{"formula": "NiPt3GeSi3", "sg": "Pm", "xc": "PET-OMat-S (machine-learned potential)", "cell volume per atom [Å3/atom]": 14.9}
{"formula": "orthorhombic WSnS4", "sg": "Imma", "xc": "PET-OMAD-S (machine-learned potential)", "cell volume per atom [Å3/atom]": 22.2}
{"formula": "zinc-blende scandium nitride", "experiment": "ScN (Fm-3m): volume 11.39 Å³/atom (diffraction)", "xc": "PET-OMat-S (machine-learned potential)", "cell volume per atom [Å3/atom]": 14.7}
{"formula": "cubic TiNb3", "sg": "Fm-3m", "xc": "PBE", "cell volume per atom [Å3/atom]": 17.8}
{"formula": "cubic Mo6AlPt", "sg": "Pm-3", "xc": "EAM (force field)", "cell volume per atom [Å3/atom]": 16.2}
{"formula": "trigonal InGaAlAs3", "sg": "P3m1", "xc": "PBEsol", "cell volume per atom [Å3/atom]": 24.6}
{"formula": "cubic Ti2C (dititanium carbide)", "sg": "Fd-3m", "xc": "LDA", "cell volume per atom [Å3/atom]": 12.8}
{"formula": "tetragonal Zr2TiSiO8", "sg": "I-4m2", "xc": "PBE", "cell volume per atom [Å3/atom]": 11.9}
{"formula": "monoclinic Ta3SeS3", "sg": "Cm", "xc": "PBE", "cell volume per atom [Å3/atom]": 18.3}
{"formula": "orthorhombic NbW2O8", "sg": "Amm2", "xc": "PBE", "cell volume per atom [Å3/atom]": 11.9}
{"formula": "rhombohedral MgAg", "sg": "R-3m", "experiment": "MgAg (Pm-3m): volume 18.16 Å³/atom (diffraction)", "xc": "LDA", "cell volume per atom [Å3/atom]": 17.4}
{"formula": "monoclinic Mo6C5", "sg": "C2/m", "xc": "PBE", "cell volume per atom [Å3/atom]": 11.4}
{"formula": "zinc-blende AlP", "sg": "F-43m", "xc": "r2SCAN", "cell volume per atom [Å3/atom]": 20.5}
{"formula": "AlSi2", "sg": "R-3m", "xc": "PBEsol", "cell volume per atom [Å3/atom]": 17.3}
{"formula": "YSc4N5", "sg": "C2/m", "xc": "PBEsol", "cell volume per atom [Å3/atom]": 11.8}
{"formula": "monoclinic PbCdHgSeTe2", "sg": "Cm", "xc": "PET-MAD-S 1.6 (machine-learned potential)", "cell volume per atom [Å3/atom]": 33.9}
{"formula": "CuAu-ordered InGaSb2", "xc": "PBE", "cell volume per atom [Å3/atom]": 33.2}
{"formula": "monoclinic Sn4S7Se", "sg": "Cm", "xc": "PBE+D3(BJ)", "cell volume per atom [Å3/atom]": 22.9}
{"formula": "rhombohedral SnPbC2Si12", "sg": "R3m", "xc": "GFN1-xTB (tight binding)", "cell volume per atom [Å3/atom]": 20.2}
{"formula": "Co", "sg": "Fm-3m", "experiment": "volume 11.17 Å³/atom (diffraction)", "xc": "PBEsol", "cell volume per atom [Å3/atom]": 10.4}
{"formula": "orthorhombic SiGe", "sg": "Ama2", "xc": "PET-MAD-S 1.6 (machine-learned potential)", "cell volume per atom [Å3/atom]": 21.4}
{"formula": "rhombohedral InGaAsSb", "sg": "R3m", "xc": "PBE", "cell volume per atom [Å3/atom]": 29.7}
{"formula": "PbSi3C3Sn", "sg": "Pm", "xc": "r2SCAN", "cell volume per atom [Å3/atom]": 16.1}
{"formula": "Pt2Bi3P", "sg": "P21", "xc": "PBEsol", "cell volume per atom [Å3/atom]": 22.7}